Sn3N4 (tin nitride) (I-43d) / PBE0@PBE / computed VBM–CBM gap 1.26 eV [experimental value: Sn3N4 (γ, spinel, Fd-3m): band gap = 1.55 eV]
NaPSSe (R3m) / HSE06@PBE / computed VBM–CBM gap 1.24 eV
zincblende cadmium telluride, uniaxial strain ∥ [111]: +0.5% / PBE+D3(BJ) (remark: without LO-TO splitting) / highest Γ-point phonon frequency 144 cm⁻¹ [experimental value: unstrained CdTe (F-43m): highest zone-centre phonon = 141 cm⁻¹ (Raman scattering)]
perovskite potassium magnesium hydride, under biaxial strain of -0.75% in the (001) plane / DFT (r2SCAN) (remark: without LO-TO splitting) / highest Γ-point phonon frequency 1251 cm⁻¹
Si3Ge3N8 (Pm), -2.25% biaxial strain in the (001) plane, other dimensions held / DFT-PBE / directional harmonic mean hole mass ⟨1/m_h*⟩⁻¹ 1.363 m_0
CoCu3 (Cmmm), under biaxial strain of +3% in the (001) plane / MS2 / magnetization M 0.47 μB per atom
Mo3Ta (R-3m) / MACE-MPA-0 (machine-learned potential) / formation energy per atom -0.08 eV/atom
Ti2CuAl (Cmmm), +1.2% uniaxial strain along [100] / DFT (r2SCAN) / computed VBM–CBM gap 0.00 eV
CoGeTi (P-62m), under biaxial strain of -1.5% in the (0001) plane / DFT-PBE / lattice strain Δd/d_0 of the (0001) planes 1.592 %
GeSiTaZr (Pmn2_1) / PET-OMat-S (machine-learned potential) / Hill shear modulus 35.18 GPa / VRH Young's modulus 94.63 GPa
AgBi3Na2S6 (C2/m), under biaxial strain of +1% in the (001) plane / DFT (LDA) / effective mass of electrons 0.21 m_0
Fe2HfO6Sr (R3), under biaxial strain of +3% in the (0001) plane / DFT-PBE / computed VBM–CBM gap 0.94 eV
TaCoIr (Imma) / SevenNet-l3i5 (machine-learned potential) / formation energy per atom -0.39 eV/atom
B2NP (P-3m1) / DFT (LDA) / DOS near E_F (about ±0.2 eV) 0.098 states/eV per atom
Al3NPSb (Cm), uniaxial strain ∥ [100]: +0.5% / DFT (r2SCAN) / average volume per atom 18.6 Å³/atom
AsCa3O8P (R3m), uniaxial strain ∥ [11-20]: +3% / DFT-PBE / effective mass of electrons 0.52 m_0